| Crystal | Space group | System | Functional | Remark | Result | observed |
|---|---|---|---|---|---|---|
| hcp nickel | - | spins alternating (11-20) planes | PBEsol | - | density 9.415 g/cm³; mean distance to the nearest neighbour 2.437 Å | Ni (Fm-3m): density 8.9 g/cm³ (fibre) |
| LaKO2 | P63/mmc | at 1.5 GPa | SCAN | - | theoretical smallest direct gap 1.797 eV | - |
| HfYC4 | Pmmm, orthorhombic | +1% biaxial strain in the (001) plane | PET-OMat-S (machine-learned potential) | - | energy relative to the unstrained cell 3.550 meV/atom; mean in-plane stress, positive in tension 5.366 GPa | - |
| hcp Pd | P63/mmc | +6.75% shear strain between [1-100] and [0001] | CHGNet 0.3.0 (machine-learned potential) | without LO-TO splitting | highest zone-center phonon 179 cm-1 | - |
| TaMo6 | Fmmm | - | PBE | - | lattice constant a 3.181 Å; lattice constant b 4.513 Å; lattice constant c 31.43 Å; density 11.14 g/cm³; mean distance to the nearest neighbour 2.730 Å; shortest distance from Mo to its first shell of neighbours 2.723 Å | - |
| hafnium diselenide | P21/c, monoclinic | -1% biaxial strain in the (100) plane | HSE06@PBE | - | theoretical smallest direct gap 1.755 eV | unstrained HfSe2 (1T, P-3m1): smallest direct gap 2.02 eV (reflectivity) |
| PtCdH6 | R-3, rhombohedral | at 3 GPa | HSE06@PBE | - | theoretical smallest direct gap 3.146 eV | - |
| HfZn2SiO6 | R3, rhombohedral | - | PBE | - | hole mass (harmonic mean over directions) 1.293 m_e | - |
| BiSbSe3 | - | 2D slab | PBEsol | - | lowest optical phonon at the zone centre (negative if imaginary) 45.37 cm⁻¹ | - |
| MoReCu2O6 | R-3, rhombohedral | - | PBE | - | volume 10.7 Å³/atom | - |
| MnMgO3 | R-3, rhombohedral | - | HSE06 | not the ground state | largest spin moment on one atom 2.670 μB | ordered moment 2.527 μB (for Mn, 3 K, powder neutron diffraction) |
| hexagonal tantalum diboride | - | - | PBEsol | - | density of states within about 0.2 eV of the Fermi level 0.336 states/eV per atom; mean Fermi velocity 8.792 10⁵ m/s | - |
| As2Se | I41/amd | - | PET-OMAD-S (machine-learned potential) | - | volume 20.9 Å³/atom | - |
| MoVTaO8 | Cm, monoclinic | -4.5% biaxial strain in the (100) plane | r2SCAN | - | electron effective mass 1.14 m_e | - |
| beta-germanium nitride | P63/m, hexagonal | +2% biaxial strain in the (0001) plane, other dimensions held | PBE | - | theoretical band gap 1.30 eV | - |
| SnCu2O4 | Fd-3m, cubic | - | PBE | doubtful: the cell is unstable against strain in DFT | elastic constant C11 126.2 GPa; elastic constant C12 161.4 GPa; elastic constant C44 55.24 GPa | - |